| Compound | Space group | Case | Method | Remark | Result | expt. |
|---|---|---|---|---|---|---|
| CsSrH$_{3}$ | Pm$\bar{3}$m, #221 | - | SCAN | - | formation energy -0.48 eV per atom | - |
| VPd$_{2}$Au | I4/mmm, #139 | - | DFT (r2SCAN) | - | volume 15.3 Å³ per atom | - |
| YMoSe$_{3}$ | P$\bar{1}$, #2 | - | r2SCAN+rVV10 | - | volume 24.6 Å³ per atom | - |
| Mn3Co | Cmcm | - | DFT (r2SCAN) | - | formation energy -0.11 eV per atom | - |
| NbVTe$_{5}$ | Cmcm, #63 | no spin | r2SCAN+rVV10 | - | volume 27.3 Å³ per atom | - |
| CrVTe$_{4}$ | P2$_{1}$/c, #14 | - | r2SCAN+rVV10 | - | volume 25.4 Å³ per atom | - |
| CuZrSbO5 | R3m | - | r2SCAN+rVV10 | the magnetic order is undecided | largest atomic moment 0.23 μB; magnetisation 0.04 T; size of the spin polarisation at Fermi level 16 %; lead of parallel spins over the best other order 0.0 meV per magnetic atom | - |
| Ti2MoFe4Sn | P4/mmm | (113) surface | DFT (r2SCAN) | - | surface energy 2.08 J/m² | - |
| Al$_{3}$P$_{3}$N$_{8}$ | P4$_{3}$32, #212 | - | hybrid DFT (HSE06) | - | formation energy -0.76 eV per atom | - |
| AgBi$_{2}$Te$_{4}$ | P3m1, #156 | - | r2SCAN+rVV10 | - | magnetic moment 0.00 μB per atom | - |
| LiCa$_{3}$OsO$_{6}$ | R$\bar{3}$c, #167 | - | hybrid DFT (HSE06) | - | calculated least direct gap 2.71 eV | - |
| Zr(HPO4)F2 | P-1 | - | r2SCAN+rVV10 | - | bulk modulus 29 GPa | - |
| NbGe$_{3}$ | F222, #22 | - | DFT (r2SCAN) | - | calculated band gap 0.00 eV | - |
| scandium(III) telluride | C2/m, #12 | - | r2SCAN+rVV10 | - | volume 29.7 Å³ per atom | Sc2Te3 (Fddd): volume = 29.41 Å³/atom (298 K, diffraction) |
| Cu2W4O13 | C2/m | - | hybrid DFT (HSE06) | - | calculated band gap 1.63 eV | - |
| Sr$_{3}$CoNbN$_{4}$ | P$\bar{1}$, #2 | - | DFT (r2SCAN) | - | volume 18.1 Å³ per atom | - |